Simulation summary

cuprite (red copper oxide), (111) slab, 9.8 Å slab by r2SCAN meta-GGA => ionization energy 4.81 eV; vs measured: ionisation energy = 5.78 eV ((111) face, 90 K, 6 eV laser photoemission)
rhombohedral GeMg4Si (11-20) (R-3m), 11.2 Å slab by HSE06 hybrid DFT => ionization energy 4.18 eV
chalcopyrite copper aluminium ditelluride (110), 10.8 Å slab by MS2 => ionization energy 5.17 eV
rutile-type zinc(II) fluoride (110), 10.2 Å slab by PBE+D3(BJ) => ionization energy 8.02 eV
rhombohedral Hg4Se5Zn (11-20) (R3m), 6.4 Å slab by r²SCAN+D3(BJ) => ionization energy 5.56 eV
tungstenite (tungsten(IV) sulfide) (P6_3/mmc), 2D form, 4-layer by rev-vdW-DF2 => ionization energy 5.39 eV; vs measured: WS2 (R3m): ionisation energy = 5.74 eV (film, 1 layer)
rhombohedral GaInO3 (0001) (R-3), 9.5 Å slab by DFT (PBE) => ionization energy 6.28 eV
monoclinic GeS2Sn (010) (Cm), 7.8 Å slab by DFT (PBEsol) => ionization energy 4.67 eV